compound & symmetry & case & measured & functional & remark & result \\
\hline
cadmium tin arsenide & R-3m, no. 166 & (11-20) surface, 6.0 Å film & - & optB88-vdW & - & WF 4.62 eV \\
ordered In0.5Ga0.25Al0.25As0.75P0.25 & Cm, no. 8 & - & - & DFT-PBEsol & - & ρ 4.906 g/cc; average nearest-neighbor distance ⟨dNN⟩ 2.453 Å; a-axis lattice constant 13.64 Å; unit-cell parameter b 4.118 Å; c-axis lattice parameter 7.122 Å; lattice parameter β (conventional cell) 99.89 degrees \\
ScGeSbTe4 & R3m, no. 160 & - & - & rev-vdW-DF2 & - & density of states within about 0.4 eV of the Fermi energy 0.154 states/eV per atom \\
PbCdTe2 & R-3m & (11-20) surface, 4.4 Å film & - & DFT (LDA) & doubtful: it includes the strain energy of another functional's geometry & γ_surf 0.27 J m-2 \\
MoSeTe & C2/m, no. 12 & nanosheet, 1 layer & - & DFT (LDA) & - & electron affinity 3.96 eV \\
In3Ga3P2Sb4 & Cm, no. 8 & - & - & MACE-MPA-0+D3(BJ) (machine-learned potential) & - & bulk elastic modulus 54 GPa \\
Rb2KScH6 & Fm-3m, no. 225 & (110) surface, 9.7 Å film & - & DFT-PBEsol & - & valence band maximum below the vacuum level 4.69 eV \\
lead chromate & Cmmm, no. 65 & - & PbCrO4 (P21/c): volume 14.62 Å³/atom (diffraction) & MACE-MPA-0 (machine-learned potential) & - & V/N 12.2 Å3/atom \\